Calculated properties

## Cd14TiSe16 (Pma2)
r2SCAN+rVV10 results
ΔEf: -0.7 eV per atom

## LiP3 (P3_112)
r2SCAN+rVV10 results
ΔEf: -0.3 eV per atom

## Bi4MgS7 (C2/m)
r2SCAN+rVV10 results
ΔEf: -0.7 eV per atom

## dibismuth trimolybdenum dodecaoxide (Pbcn)
r2SCAN meta-GGA results
ΔEf: -1.9 eV per atom

## Ta4PtC4 (I4/m)
GGA-PBEsol results
ΔEf: -0.4 eV per atom

## Hg3In2Te2O12 (Pn-3)
r2SCAN+rVV10 results
ΔEf: -1.1 eV per atom

## La3Sc2Hf5N10 (C2/m), no spin
r2SCAN meta-GGA results
ΔEf: -1.8 eV per atom

## Cu2CdGeO4 (I-42m)
r2SCAN meta-GGA results
ΔEf: -1.1 eV per atom

## zinc diphosphide (P2_1/c)
r2SCAN meta-GGA results
ΔEf: -0.3 eV per atom
experiment: ZnP2 (phase not stated): formation enthalpy -101.7 kJ/mol (298 K, relative to white phosphorus)

## Ca6Hf13N19 (R-3)
r2SCAN meta-GGA results
ΔEf: -1.8 eV per atom

## TiWO5 (C2)
r2SCAN+U results
ΔEf: -2.6 eV per atom

## Li2Al2Te3Se (C2)
HSE06+D3 results
ΔEf: -0.9 eV per atom

## GdAg8Hg15ZnB7Se32 (P1)
r2SCAN+rVV10 results
ΔEf: -0.2 eV per atom

## Ba2ZnTeO6 (Fm-3m)
r2SCAN meta-GGA results
ΔEf: -2.2 eV per atom

## Cu3O4 (C2/m)
r2SCAN+U results
ΔEf: -0.6 eV per atom

## Ti24Ga6Ge6O (P-62m), no spin
r2SCAN meta-GGA results
ΔEf: -0.6 eV per atom

## X2-Y2SiO5 (C2/c)
HSE06 hybrid DFT results
ΔEf: -3.5 eV per atom
experiment: formation enthalpy -2868 kJ/mol (high-temperature drop solution calorimetry)

## Sm2AlCrO6 (P2_1/c)
r2SCAN+U results
ΔEf: -3.4 eV per atom

## BiAlSn2O8 (Immm)
r2SCAN meta-GGA results
ΔEf: -1.8 eV per atom

## Ca6NiAu5 (P4/mmm)
r2SCAN meta-GGA results
ΔEf: -0.7 eV per atom

## Fe4Co (I4/mmm)
r2SCAN meta-GGA results
ΔEf: -0.1 eV per atom

## MgV2O6 (C2/c)
r2SCAN meta-GGA results
ΔEf: -2.7 eV per atom
experiment: MgV2O6 (C2/m): formation enthalpy -2.5431 eV/atom (298 K)

## FeGe16Si6O44(PO4) (P1)
r2SCAN meta-GGA results
ΔEf: -2.1 eV per atom

## Nb16Co16AlGe12Si3 (I-43m)
r2SCAN meta-GGA results
ΔEf: -0.5 eV per atom

## Sc4ZrNb3Al6 (P6mm)
r2SCAN meta-GGA results
ΔEf: -0.4 eV per atom

## Pb2Re2O7 (Fd-3m)
r2SCAN meta-GGA results
ΔEf: -1.5 eV per atom

## Mg15CdO16 (R-3m)
HSE06 hybrid DFT results
ΔEf: -2.7 eV per atom

## K2ZrO2(O2) (Cmcm)
r2SCAN meta-GGA results
ΔEf: -2.3 eV per atom

## Ti16Ge8O47Te (P1)
HSE06 hybrid DFT results
ΔEf: -2.6 eV per atom

## HfIrAs (Pnma)
r2SCAN meta-GGA results
ΔEf: -0.9 eV per atom

## GaGeAsO6 (P4_2nm)
r2SCAN meta-GGA results
ΔEf: -1.7 eV per atom

## Na4Pd7Ga6 (Im-3m)
r2SCAN meta-GGA results
ΔEf: -0.4 eV per atom